Calculated properties

According to vdW-DF3-opt2, Pt3Tm (Pm-3m) has a unit cell dimension a of 4.059 Å. In experiments on it, a = 4.042 Å (ordered Cu3Au type).
At the PBE+D3 level, CdSiP2 (I-42d) shows a unit cell dimension a of 5.663 Å and a c-axis length of 10.425 Å. Measurements on it find a = 5.678 Å.
At the HSE06 level, pyrite-type RuS2 (Pa-3) shows a unit cell dimension a of 5.599 Å. Experiment gives RuS2 (Pa-3) a = 5.609 Å.
According to RPBE, ZnCr2Se4 (Fd-3m) has a unit cell dimension a of 10.717 Å. In the lab, ZnCr2Se4 (Fd-3m) shows a = 10.51 Å (cubic spinel, single crystal, 300 K, single-crystal x-ray diffraction).
At the PBE level, wurtzite-stannite CdCu2GeS4 shows a unit cell dimension a of 7.769 Å, a cell parameter along the b axis of 6.613 Å and a c-axis length of 6.350 Å. When CdCu2GeS4 (Pmn21) is measured, a = 7.705 Å (powder X-ray diffraction, on the paper's own axes).
According to SCAN, zero-dimensional perovskite PbCs4Br6 has a unit cell dimension a of 13.743 Å and a c-axis length of 17.355 Å. As measured, PbCs4Br6 (R-3c) has a = 13.719, c = 17.308 Å (trigonal zero-dimensional halide, powder, 298 K, hexagonal setting, synchrotron XRD).
According to HSE06+D3, CuFeS2 (I-42d) (remark: D3 may have made this false) has a unit cell dimension a of 5.251 Å and a c-axis length of 10.344 Å. Experiment gives CuFeS2 (I-42d) a = 5.299, c = 10.434 Å (chalcopyrite).
According to RPBE, rock-salt PbSe (Fm-3m) has a unit cell dimension a of 6.296 Å. When PbSe (Fm-3m) is measured, a = 6.117 Å (cubic).
At the PBEsol level, orthorhombic ZrCaO3 shows a unit cell dimension a of 5.746 Å, a cell parameter along the b axis of 7.973 Å and a c-axis length of 5.551 Å. As measured, ZrCaO3 (Pnma) has a = 4.02 Å (perovskite, on the paper's own axes).
According to vdW-DF3-opt2, ilmenite BiNaO3 (R-3) has a unit cell dimension a of 5.633 Å and a c-axis length of 15.864 Å. Measurements on it find a = 5.567, c = 15.989 Å (ilmenite, powder neutron diffraction).
According to PBE0, Mo2FeRbO8 (P-3m1) has a unit cell dimension a of 5.695 Å and a c-axis length of 7.700 Å. As measured, it has a = 5.69, c = 7.48 Å.
At the RPBE level, Ni3Si (Pm-3m) shows a unit cell dimension a of 3.533 Å. In experiments on Ni3Si (Pm-3m), a = 3.507 Å (Cu3Au type).